Calculated properties

Task: estimate the HSE06 hybrid DFT result for ZrCoBi in F-43m, #216.
Answer: computed smallest direct gap 2.420 eV

Task: estimate the GW (G0W0 from PBEsol) result for LaScO3 (lanthanum scandate) in P3m1, #156.
Answer: computed smallest direct gap 5.609 eV
Measurements on LaScO3 (Pnma) find a band gap of 6.0 eV (onset of optical conductivity).

Task: estimate the MS2 result for CaGeSn2O6 in P4/mmm, #123.
Answer: computed smallest direct gap 2.716 eV

Q: What does PBE0 give for CrSe2 (chromium diselenide) in P63/mmc, #194 (+1% biaxial strain in the (0001) plane)?
A: The computed smallest direct gap is 1.834 eV.
When CrSe2 (1H (trigonal prismatic) monolayer, P63/mmc) is measured, the band gap is 0.75 eV (monolayer, film, nanostructure, scanning tunneling spectroscopy).

Task: estimate the GGA-PBEsol result for ordered In0.5Al0.5P in P-4m2, #115 (-0.5% uniaxial strain along [001]).
Answer: computed smallest direct gap 1.658 eV
When In0.5Al0.5P (zincblende random alloy, F-43m) is measured, the smallest direct gap is 2.6 eV (film, low-temperature optical absorption).

Task: estimate the GGA-PBEsol result for Pb2ZrTiO6 (PZT 50/50) in Pmm2, #25 (-0.8% biaxial strain in the (001) plane).
Answer: computed smallest direct gap 2.280 eV

Task: estimate the PBE+D4 result for K5AuAs2 in P63/mmc.
Answer: computed smallest direct gap 0.472 eV

Task: estimate the HSE06@PBE result for KBiHf2O6 in Amm2.
Answer: computed smallest direct gap 5.234 eV

Task: estimate the GGA-PBEsol result for Pb4HgS4Se in Cm, #8.
Answer: computed smallest direct gap 0.828 eV

Q: What does GW (G0W0 from LDA) give for stishovite (SiO2) in P42/mnm?
A: The computed smallest direct gap is 8.063 eV.
In the lab, it shows an optical gap of 8.75 eV (single crystal, 290 K, optical absorption threshold).

Q: What does GGA-PBE give for GaInY2N4 in P2/m, #10?
A: The computed smallest direct gap is 1.802 eV.

Q: What does HSE06 hybrid DFT give for cubic perovskite strontium titanate (-0.8% biaxial strain in the (001) plane)?
A: The computed smallest direct gap is 3.646 eV.
As measured, unstrained SrTiO3 (perovskite, Pm-3m) has a smallest direct gap of 3.75 eV (ellipsometry).

Task: estimate the HSEsol result for Pb3ZrTi2O9 in Pmm2, #25 (+1% biaxial strain in the (001) plane).
Answer: computed smallest direct gap 3.531 eV

Q: What does GGA-PBEsol give for TiO2 (titanium dioxide) in P42/nmc, #137?
A: The computed smallest direct gap is 2.494 eV.
Experimentally, TiO2 (anatase, I41/amd) has a smallest direct gap of 3.5 eV.

Task: estimate the HSEsol result for wurtzite aluminum nitride.
Answer: computed smallest direct gap 5.333 eV
Experimentally, AlN (P63mc) has a band gap of 6.2 eV (wurtzite, 298 K).

Q: What does r2SCAN meta-GGA give for Ge2SiCN4O2 in P1, #1?
A: The computed smallest direct gap is 4.471 eV.

Q: What does GW (G0W0 from PBE) give for InGaS2 in P-6m2?
A: The computed smallest direct gap is 1.886 eV.

Q: What does GW (G0W0 from PBE) give for SrO2 (strontium peroxide) in I4/mmm, #139?
A: The computed smallest direct gap is 5.075 eV.

Q: What does GGA-PBEsol give for zinc-blende ZnSe in F-43m (-1% uniaxial strain along [111])?
A: The computed smallest direct gap is 1.202 eV.
Experimentally, ZnSe (F-43m) has a band gap of 2.7 eV (p-type).

Q: What does HSE06 hybrid DFT give for a sheet of GeSe (+3% biaxial strain in its plane)?
A: The computed smallest direct gap is 1.798 eV.

Task: estimate the HSE03 result for wurtzite lithium iodide (-1.5% biaxial strain in the (0001) plane).
Answer: computed smallest direct gap 5.282 eV
As measured, LiI (P63mc) has an optical gap of 6.12 eV (film, exciton spectrum).

Task: estimate the optB86b-vdW result for LiInBr2I2 in P2/m, #10.
Answer: computed smallest direct gap 1.602 eV

Q: What does DFT-LDA give for ordered Mg0.5Zn0.5O in P3m1, #156?
A: The computed smallest direct gap is 1.460 eV.
In experiments on Mg0.5Zn0.5O (alloy, P63mc), the band gap is 4.5 eV (film).

Task: estimate the PBE0 result for ordered Ge0.75Si0.25 in P3m1, #156.
Answer: computed smallest direct gap 1.242 eV